Simulation summary

According to LAK, LiCd2GaSe4 (I-42m) (remark: doubtful: it includes the strain energy of another functional's geometry) has a formation energy per atom of -0.94 eV atom⁻¹.
At the PET-OMat-S (machine-learned potential) level, GdAg2Zn (C2/c) (remark: without LO-TO splitting) shows a highest phonon wavenumber at q = 0 (without LO–TO splitting) of 191 1/cm.
At the v2-sregTM level, trigonal Zr₅Co₂SiGe₃ (P3m1, #156) shows a magnetic moment per atom of 0.10 μ_B/atom.
At the LDA level, orthorhombic Fe₁₃Ga₃ (Amm2, #38) (external pressure of 10 GPa) shows a near-Fermi-level density of states (DOS, window half-width ≈ 0.4 eV) of 1.000 states/eV per atom, a spin polarisation in the vicinity of the Fermi level of -11.76 % and a highest spin magnetic moment among all atomic sites of 2.265 μ_B.
At the r2SCAN level, tetragonal YbScRh₂Te₂ (P4̄m2, #115) (under biaxial strain of -1% in the (001) plane) shows an avg. in-plane stress (+ = tension) of -1.922 GPa.
According to PET-OMat-S (machine-learned potential), trigonal PdAuCu₃In (P3m1, #156) has a volume per atom of 15.0 Å3/atom.
At the r²SCAN+D3(BJ) level, monoclinic O₂IF (Cc, #9) (remark: doubtful) shows an average electron effective mass of 0.90 mₑ.
According to HSE06, orthorhombic CsRbLi₂Cd₂Te₄ (C222, #21) has a calculated smallest direct gap of 2.321 eV, a hole effective mass (harmonic mean over directions) of 0.517 mₑ, a Voigt–Reuss–Hill shear modulus of 10.15 GPa, an aggregate Young's modulus Y (VRH) of 25.69 GPa, a VRH Poisson's ratio of 0.266 and a polycrystalline longitudinal elastic wave velocity v_l of 2.587 km/s.
At the r2SCAN level, orthorhombic Ti₄CoCu₃ (Pmm2, #25) shows a formation energy per atom of -0.11 eV atom⁻¹.
At the MS-PBEl level, tetragonal RuNi₁₂Ga₃ (P4/mmm, #123) shows a near-Fermi-level density of states (DOS, window half-width ≈ 0.4 eV) of 0.750 states/eV per atom, a spin polarisation in the vicinity of the Fermi level of -27.97 % and a highest spin magnetic moment among all atomic sites of 1.393 μ_B.
At the PBEsol level, Cr3Au5 (Cmmm) (+3% biaxial strain in the (001) plane) (remark: not the ground state) shows a magnetic moment per atom of 1.52 μ_B/atom.
At the r²SCAN+D3(BJ) level, tetragonal BaCuTeF (P4/nmm, #129) shows a calculated smallest direct gap of 1.206 eV. As measured, it has a band gap of 2.3 eV (P4/nmm, 298 K, bulk).
At the r2SCAN level, Heusler MnRu₂Sb shows a formation energy per atom of -0.24 eV atom⁻¹.
At the r2SCAN level, monoclinic Ba₂SbAsO₆ (Cm, #8) shows a median optical transition energy of 7.092 eV.
At the r²SCAN+D3(BJ) level, monoclinic C₂H₆Zn (P2₁/c, #14) shows a volume per atom of 9.3 Å3/atom. Measurements on it find a volume of 10.61 Å³/atom (150 K, diffraction).
At the PBEsol level, trigonal InAl₃SbAs₃ (P3m1, #156) shows a calculated band gap of 0.31 eV.
According to r2SCAN, chalcopyrite MgSiAs₂ (under +2.25% shear between [100] and [001]) has a calculated smallest direct gap of 1.490 eV. Measurements on unstrained MgSiAs2 (I-42d) find a band gap of 1.83 eV.
At the PET-OMat-S+D3(BJ) (machine-learned potential) level, Mg4Te2I3Br (Cm) shows a formation energy per atom of -1.21 eV atom⁻¹.
According to LDA, cubic CrMo₃ (Fm3̄m, #225) (external pressure of 5 GPa) has a volume per atom of 13.8 Å3/atom.
At the SevenNet-0 (machine-learned potential) level, Sr2ZrTiO6 (P21/c) shows a lowest optical phonon frequency at Γ (imaginary shown as negative) of 75.94 1/cm.
At the PBEsol level, cubic Ba₄P₂S (Fd3̄m, #227) shows an average electron effective mass of 0.46 mₑ.
According to HSE06, rhombohedral SrTiO₃ (R3̄c, #167) has a calculated smallest direct gap of 3.400 eV. Experimentally, SrTiO3 (perovskite, Pm-3m) has a smallest direct gap of 3.75 eV (ellipsometry).
At the HSE06+D3 level, hexagonal Xe (P6₃/mmc, #194) (external pressure of 6 GPa) shows a volume change of -45.29 %.
At the PBEsol level, cubic TaFe₂ (Fd3̄m, #227) shows a magnetic moment per atom of 0.77 μ_B/atom.